## vacancy-ordered double perovskite Rb2PdCl6 (Fm-3m, no. 225), (111) surface plane, slab thickness = 22.7 Å
SCAN results
calculated smallest direct gap: 1.568 eV

## HgSO4 (Pmn21, no. 31), (100) surface plane, slab thickness = 9.8 Å
r2SCAN results
calculated smallest direct gap: 2.281 eV

## YSc2InN4 (I4/mmm), (100) surface, 11.6 Å film
HSE06 results
calculated smallest direct gap: 2.078 eV

## Sb2SeTe2 (R3m, no. 160), atomically thin sheet, 3 ML
HSEsol results
calculated smallest direct gap: 0.238 eV
measured: bulk Sb2SeTe2 (alloy, R-3m): band gap 0.42 eV (98 K, FTIR)

## α-cristobalite SiO2 (P41212), (001) surface, 5.1 Å film
HSE06@PBE results
calculated smallest direct gap: 5.384 eV
measured: bulk SiO2 (P42/mnm): optical gap 8.75 eV (single crystal, 290 K, optical absorption threshold)

## CdHgTe2 (R3m, no. 160), (11-20) surface plane, slab thickness = 7.0 Å
HSE06 results
calculated smallest direct gap: 1.711 eV

## Al2NP (P3m1, no. 156)
HSE06 results
calculated smallest direct gap: 0.352 eV

## Si-I, (001) surface plane, 16.3 Å film with H-terminated surfaces
HSE06@PBE results
calculated smallest direct gap: 1.519 eV
measured: bulk Si (diamond, Fd-3m): smallest direct gap 3.4 eV (approximate)

## SnGe2SeTe2 (Cm, no. 8), (010) surface plane, slab thickness = 4.2 Å
PBE results
calculated smallest direct gap: 0.857 eV

## 1T-SnS2, atomically thin sheet, 2 ML
PBE+D3 results
calculated smallest direct gap: 1.686 eV
measured: bulk SnS2 (CdI2 type, P-3m1): smallest direct gap 2.88 eV (single crystal, forbidden direct transitions, optical absorption)

## thenardite (Na2SO4) (Fddd, no. 70), (001) surface plane, slab thickness = 6.2 Å
HSE06@PBE results
calculated smallest direct gap: 6.497 eV

## AlN, (11-20)-cut slab, ~11 Å thick, outermost Al replaced by In
PBEsol results
calculated smallest direct gap: 1.339 eV